palladium phosphide sulfide [P213, #198], (001)-oriented surface, 14.5 Å thick; hybrid DFT (HSE06); calculated VBM–CBM gap 0.00 eV [lab value: bulk PdPS (Pbcn): band gap 1.4 eV (single crystal, 300 to 450 K, thermal gap, twice the activation energy, resistivity vs temperature)]
Al2NiTi [Cmcm, #63], (001)-oriented surface, 15.6 Å thick; DFT (LDA); calculated VBM–CBM gap 0.00 eV
Ga2CuAsTe2 [F222, #22]; HSEsol; calculated VBM–CBM gap 0.78 eV
Ge6Sn3SiC6 [Pm, #6]; hybrid DFT (HSE06); calculated VBM–CBM gap 0.50 eV
Pd8Cr [I4/mmm, #139], (100)-oriented surface, 12.3 Å thick; hybrid DFT (HSE06) (remark: not the ground state); calculated VBM–CBM gap 0.00 eV
hcp Ru [P63/mmc], (10-11) surface, 10.2 Å film; HSEsol; calculated VBM–CBM gap 0.00 eV [lab value: bulk Ru (hexagonal, P63/mmc): band gap 0 eV (a metal, no gap)]
Ti3Ru2 [P4/mmm], (110) surface, 6.5 Å film; hybrid DFT (HSE06); calculated VBM–CBM gap 0.00 eV
In3Se [R-3m, #166], (10-10)-oriented surface, 4.5 Å thick; hybrid DFT (HSE06); calculated VBM–CBM gap 0.00 eV
MnP-type nickel monosilicide, (001)-oriented surface, 13.8 Å thick; hybrid DFT (HSE06); calculated VBM–CBM gap 0.00 eV [lab value: bulk NiSi (Pnma): band gap 0 eV (a metal, no gap)]
NiPdGe2 [P21/m, #11], (010)-oriented surface, 7.0 Å thick; DFT (r2SCAN); calculated VBM–CBM gap 0.00 eV
Pd2Co3Fe [P3m1, #156], (11-20)-oriented surface, 5.2 Å thick; HSEsol; calculated VBM–CBM gap 0.00 eV
Ga2In4Te3Se3 [Cm, #8]; HISS; calculated VBM–CBM gap 1.23 eV